AM05 predicts that InPd₅P [P4/mmm] has a density of states within about 0.2 eV of the Fermi level of 0.147 states/eV per atom.

mBEEF predicts that PtLi₂K₂O₄ [C2/m] has a volume of 12 Å³/atom.

HSE06 gives ordered GaP₀.₈Sb₀.₂ [R3m] (at 3 GPa) a calculated band gap of 0.7 eV.

HSE06 gives InGaAl2Sb3As [Cm] a volume of 23 Å³/atom.

r2SCAN+D3(BJ)-ATM predicts that ordered Ca₀.₂₅Sr₀.₇₅S [P4/mmm] (remark: without LO-TO splitting) has a top optical phonon of 287 cm-1.

LDA gives HfSnO₃ [R3m] (remark: without LO-TO splitting) a top optical phonon of 616 cm-1.

WC predicts that CaYCuGa [F-43m] has an energy of formation of -0.3 eV/atom.

DD-RSH-CAM+SOC predicts that InSbF₆ [C2/m] (applied [100]–[010] shear of +2.25%) (remark: doubtful: the cells may differ in a second way, such as a distortion that only some of them made, so their differences needn't come from the stated change) has a calculated smallest direct gap of 7.079 eV.

PBEsol+DMFT predicts that FeCo2Ni5 [P2/m] has a largest lasting moment of a d shell in the paramagnet of 2.367 μB and a largest instantaneous moment of a d shell of 2.667 μB.

LDA gives Ni₂ZrB₂ [I4/mmm] a density of states within about 0.2 eV of the Fermi level of 0.572 states/eV per atom.

r2SCAN+rVV10 predicts that Ce2Co2Si3Ge3 [C2] has a volume of 17 Å³/atom.

PBEsol predicts that CuAg₄ [I4/mmm] has a density of states within about 0.2 eV of the Fermi level of 0.267 states/eV per atom.

vdW-DF2 predicts that Ga₃InBa [I4̄m2] has an energy of formation of -0.4 eV/atom.

Experimentally, B (R-3m) at ambient pressure has a volume of 7.32 Å³/atom (diffraction). PBEsol gives α-B [R3̄m] (at 5 GPa) a volume of 7 Å³/atom.

HSE06 predicts that SnCo₃Fe₂ [P3̄m1] has an energy of formation of -0.3 eV/atom.

PBEsol predicts that Ta₂HfSc₃P₆ [C2/m] has a density of states within about 0.4 eV of the Fermi level of 0.373 states/eV per atom.

optB88-vdW gives TiIrAs [F-43m] (on the lattice of TiCoAs) a calculated band gap of 1.0 eV.

r2SCAN+rVV10 gives ordered Hg₀.₂Zn₀.₈S₀.₈Te₀.₂ [R3m] a volume of 22 Å³/atom.

HSE06 predicts that AgBSe₂ [C2/m] has an energy of formation of -0.1 eV/atom.

PBEsol gives Mn₂CaO₅ [Pmmn] a calculated smallest direct gap of 0.388 eV.

r2SCAN+D3(BJ)-ATM+SOC predicts that Hf₂GeN₄ [I4̄2d] (+1.2% strain applied along the [001] axis) has a volume of 13 Å³/atom.

PBEsol gives CrW2Ni9 [P-3m1] a net moment of 0.4 μB/atom.

optB88-vdW predicts that Al₅CuNi₂ [Pm] has a calculated band gap of 0.0 eV.

LDA predicts that Ni₂IrMgC [P4/mmm] has a density of states within about 0.2 eV of the Fermi level of 0.573 states/eV per atom.